{"formula": "Ga2TeS", "sg": "R-3m", "case": "-1% biaxial strain in the (10-10) plane", "xc": "DFT-PBEsol", "electronic density of states near the Fermi level (within about 0.2 eV) [states/eV per atom]": 0.406, "Fermi velocity averaged over the Fermi surface [10⁵ m/s]": 8.613, "E_strained − E_unstrained [meV atom⁻¹]": 1.598, "average in-plane stress (tensile positive) [GPa]": -0.993}
{"formula": "Sn2CGe", "sg": "Pmm2", "xc": "LDA+SOC", "electronic density of states near the Fermi level (within about 0.2 eV) [states/eV per atom]": 0.327, "Fermi velocity averaged over the Fermi surface [10⁵ m/s]": 7.250}
{"formula": "fcc Co", "case": "+1.2% biaxial strain parallel to (001)", "lab value": "Co (cubic close-packed (fcc), nanocrystalline, Fm-3m): ordered moment 1.8 μB (film, 21.6 nm, for Co, 300 K, SQUID magnetometry)", "xc": "DFT (r2SCAN)", "electronic density of states near the Fermi level (within about 0.2 eV) [states/eV per atom]": 0.654, "Fermi velocity averaged over the Fermi surface [10⁵ m/s]": 5.330, "spin polarization ratio near the Fermi energy [%]": -61.24, "highest spin moment of any atom [μB]": 1.909, "E_strained − E_unstrained [meV atom⁻¹]": 2.428, "average in-plane stress (tensile positive) [GPa]": 2.794}
{"formula": "CsCl-type FeTi", "xc": "rSCAN", "remark": "doubtful", "electronic density of states near the Fermi level (within about 0.2 eV) [states/eV per atom]": 0.203}
{"formula": "TiTaCo6", "sg": "P4/mmm", "case": "+3.6% uniaxial strain along [100]", "xc": "DFT (LDA)", "electronic density of states near the Fermi level (within about 0.2 eV) [states/eV per atom]": 1.119, "E_strained − E_unstrained [meV atom⁻¹]": 10.29, "stress along the uniaxial loading direction (positive for tension) [GPa]": 8.687}
{"formula": "TaNb3C4", "sg": "Pm-3m", "xc": "DFT-PBEsol", "electronic density of states near the Fermi level (within about 0.2 eV) [states/eV per atom]": 0.351}
{"formula": "WVO4", "sg": "I-4m2", "case": "on the lattice of TiVO4", "xc": "optB88-vdW", "electronic density of states near the Fermi level (within about 0.2 eV) [states/eV per atom]": 0.543, "spin polarization ratio near the Fermi energy [%]": 67.63, "highest spin moment of any atom [μB]": 1.908}
{"formula": "TiFe2Pd", "sg": "P4mm", "xc": "DFT-PBE", "electronic density of states near the Fermi level (within about 0.2 eV) [states/eV per atom]": 0.813, "Fermi velocity averaged over the Fermi surface [10⁵ m/s]": 2.500, "spin polarization ratio near the Fermi energy [%]": -58.41, "highest spin moment of any atom [μB]": 2.860}
{"formula": "WMo5", "sg": "C2/m", "case": "+3% biaxial strain parallel to (100)", "xc": "DFT (r2SCAN)", "electronic density of states near the Fermi level (within about 0.2 eV) [states/eV per atom]": 0.535, "E_strained − E_unstrained [meV atom⁻¹]": 37.75, "average in-plane stress (tensile positive) [GPa]": 12.65}
{"formula": "CoNi", "sg": "P4/mmm", "case": "+1.5% equibiaxial strain in (001), other strain components zero", "lab value": "unstrained CoNi (alloy, Fm-3m): ordered moment 1.8 μB (for Co, neutron diffuse scattering)", "xc": "DFT (LDA)", "electronic density of states near the Fermi level (within about 0.2 eV) [states/eV per atom]": 1.246, "spin polarization ratio near the Fermi energy [%]": -71.90, "highest spin moment of any atom [μB]": 1.614}
{"formula": "Ti2IrCo2Al", "sg": "Amm2", "case": "+1.5% biaxial strain in the (100) plane", "xc": "DFT-PBE", "electronic density of states near the Fermi level (within about 0.2 eV) [states/eV per atom]": 0.736}
{"formula": "Nb2VN3", "sg": "P-6m2", "xc": "DFT-PBE", "electronic density of states near the Fermi level (within about 0.2 eV) [states/eV per atom]": 0.145}
{"formula": "TiTaNbN3", "sg": "Imm2", "xc": "LAK", "electronic density of states near the Fermi level (within about 0.2 eV) [states/eV per atom]": 0.327}
{"formula": "GeIn2STe3", "case": "sheet", "xc": "DFT-PBE", "electronic density of states near the Fermi level (within about 0.2 eV) [states/eV per atom]": 0.273}
{"formula": "MnHg", "sg": "Pm-3m", "case": "on the lattice of MnPd", "xc": "DFT-PBEsol", "electronic density of states near the Fermi level (within about 0.2 eV) [states/eV per atom]": 0.812, "Fermi velocity averaged over the Fermi surface [10⁵ m/s]": 3.349, "spin polarization ratio near the Fermi energy [%]": -46.97, "highest spin moment of any atom [μB]": 3.134}
{"formula": "Ti6GaSb", "sg": "P-6m2", "case": "at a pressure of 7.5 GPa", "xc": "DFT (r2SCAN)", "electronic density of states near the Fermi level (within about 0.2 eV) [states/eV per atom]": 0.890}
{"formula": "B82 Ni2In", "case": "at a pressure of 10 GPa", "xc": "vdW-DF-cx", "remark": "doubtful: the average over energy may be far from the value at the Fermi level itself, and can even change the other way", "electronic density of states near the Fermi level (within about 0.2 eV) [states/eV per atom]": 0.650}
{"formula": "NbMn", "sg": "R-3m", "xc": "DFT-PBEsol", "electronic density of states near the Fermi level (within about 0.2 eV) [states/eV per atom]": 0.956, "Fermi velocity averaged over the Fermi surface [10⁵ m/s]": 4.647}
{"formula": "Hg2PBr", "sg": "R3m", "xc": "DFT-PBE", "electronic density of states near the Fermi level (within about 0.2 eV) [states/eV per atom]": 0.098}
{"formula": "Heusler MnPd2Sb", "sg": "Fm-3m", "case": "+1.6% uniaxial strain along [001]", "lab value": "unstrained MnPd2Sb (Fm-3m): ordered moment 4.4 μB (for Mn, magnetic and neutron diffraction study)", "xc": "DFT (LDA)", "electronic density of states near the Fermi level (within about 0.2 eV) [states/eV per atom]": 0.450, "Fermi velocity averaged over the Fermi surface [10⁵ m/s]": 5.202, "spin polarization ratio near the Fermi energy [%]": -15.86, "highest spin moment of any atom [μB]": 3.853}
{"formula": "Ba2MnMoSe6", "sg": "I4/m", "xc": "DFT (LDA)", "remark": "not the ground state; doubtful: the average over energy may be far from the value at the Fermi level itself, and can even change the other way", "electronic density of states near the Fermi level (within about 0.2 eV) [states/eV per atom]": 0.483}
{"formula": "TaAl3", "sg": "I4/mmm", "case": "lattice parameters set to VAl3 values", "xc": "DFT (r2SCAN)", "electronic density of states near the Fermi level (within about 0.2 eV) [states/eV per atom]": 0.117, "G_H [GPa]": 144.2, "polycrystalline Young's modulus (Hill) [GPa]": 347.0, "elastic constant C11 [GPa]": 343.6, "elastic constant C12 [GPa]": 146.2, "elastic constant C13 [GPa]": 96.81}
{"formula": "Ru5Rh", "sg": "P-6m2", "xc": "DFT-PBE", "electronic density of states near the Fermi level (within about 0.2 eV) [states/eV per atom]": 0.871}
{"formula": "Pb2TiRuO6", "sg": "I4/m", "case": "-0.8% [001] uniaxial strain", "xc": "DFT (r2SCAN)", "electronic density of states near the Fermi level (within about 0.2 eV) [states/eV per atom]": 0.241, "spin polarization ratio near the Fermi energy [%]": -100, "highest spin moment of any atom [μB]": 1.104, "E_strained − E_unstrained [meV atom⁻¹]": 0.552, "stress along the uniaxial loading direction (positive for tension) [GPa]": -1.772}